Computed values

At the r²SCAN level, SrBiSb [P21/m] shows an atomic volume of 33.5 Å3/atom. According to r²SCAN, Ba3AlAs3 [Cmce] has an atomic volume of 32.9 Å3/atom. Experiment gives it a volume of 32.33 Å³/atom (200 K, diffraction). According to r2SCAN+U, K5NiSi2O8 [Cc] has an atomic volume of 17.2 Å3/atom. At the r²SCAN level, Cu5Au4O11 [C2] shows an atomic volume of 12.8 Å3/atom.